Simulation summary

| Crystal | Space group | Case | Functional | Result | experiment |
|---|---|---|---|---|---|
| YScInN3 (yttrium scandium indium nitride) | P3m1, #156 | - | DFT (PBEsol) | lattice constant a 3.322 Å; lattice constant c 7.950 Å; density 6.353 g/cm³; mean distance to the nearest neighbour 2.306 Å | - |
| cubic boron nitride | - | under uniaxial strain of -1.5% in the [110] direction | GFN1-xTB (tight binding) | volume 5.8 Å³/atom | unstrained BN (F-43m): volume = 5.91 Å³/atom (diffraction) |
| chalcopyrite NaPN2 | - | +3% biaxial strain parallel to (001) | PET-OMAD-S (machine-learned potential) | mean lattice thermal conductivity at 300 K 15.23 W/(m K); lattice thermal conductivity across the c axis at 300 K 17.34 W/(m K); lattice thermal conductivity along the c axis at 300 K 11.00 W/(m K); mean lattice thermal conductivity at 300 K with a single isotope of each element 15.23 W/(m K) | - |
| In | I4/mmm | - | DFT (PBEsol) | resistivity times mean free path, ρλ (in the basal plane) 6.652 10⁻¹⁶ Ω m²; resistivity times mean free path, ρλ (along c) 7.574 10⁻¹⁶ Ω m² | - |
| zinc blende indium phosphide | - | under uniaxial strain of -1.2% in the [110] direction | TPSS | volume 26.2 Å³/atom | unstrained InP (F-43m): volume = 25.03 Å³/atom (diffraction) |
| Zn2SSe | P3m1 | - | PBEsol on HSE06 bands with spin–orbit coupling | hole mobility at 300 K (in the basal plane) 101.7 cm²/(V s); hole mobility at 300 K (along c) 27.59 cm²/(V s); hole mobility at 300 K (in the strained plane, on average) 101.7 cm²/(V s); hole mobility at 300 K (normal to the strained plane) 27.59 cm²/(V s) | - |
| rock-salt ScN | Fm-3m | +1.5% biaxial strain in the (001) plane | DFT (PBEsol) | calculated band gap 0.00 eV | unstrained ScN (Fm-3m): band gap = 0.9 eV |
| Sr-La-Bi compound SrLaBi | Imm2, #44 | - | r2SCAN meta-GGA | formation energy -0.82 eV/atom | - |
| CsAu | Pm-3m | - | PBEsol on HSE06 bands with spin–orbit coupling | electron mobility at 300 K (mean over directions) 163.0 cm²/(V s); electron mobility at 300 K (in the strained plane, on average) 163.0 cm²/(V s); electron mobility at 300 K (normal to the strained plane) 163.0 cm²/(V s); hole mobility at 300 K (mean over directions) 379.7 cm²/(V s); hole mobility at 300 K (in the strained plane, on average) 379.7 cm²/(V s); hole mobility at 300 K (normal to the strained plane) 379.7 cm²/(V s) | - |
| body-centered cubic tungsten | - | -1% biaxial strain parallel to (111) | DFT (PBEsol) | resistivity from phonons at 300 K (in the basal plane) 4.921 μΩ cm; resistivity from phonons at 300 K (along c) 5.028 μΩ cm; electron-phonon coupling constant λ 0.298; electrons' mean free path at 300 K 17.48 nm | unstrained W (Im-3m): resistivity = 5.6 μΩ cm (bulk), electron–phonon coupling constant = 0.28 (empirical, from tunnelling, Tc and specific heat); unstrained W (bcc, Im-3m): resistivity = 5.65 μΩ cm (300 K) |
| rock salt lithium bromide | Fm-3m, #225 | - | DFT (PBE) | volume 20.9 Å³/atom | volume = 20.81 Å³/atom (diffraction) |
| BeCdSSe | P3m1, #156 | -1.5% biaxial strain parallel to (0001) | DFT (PBEsol) | volume 20.1 Å³/atom | - |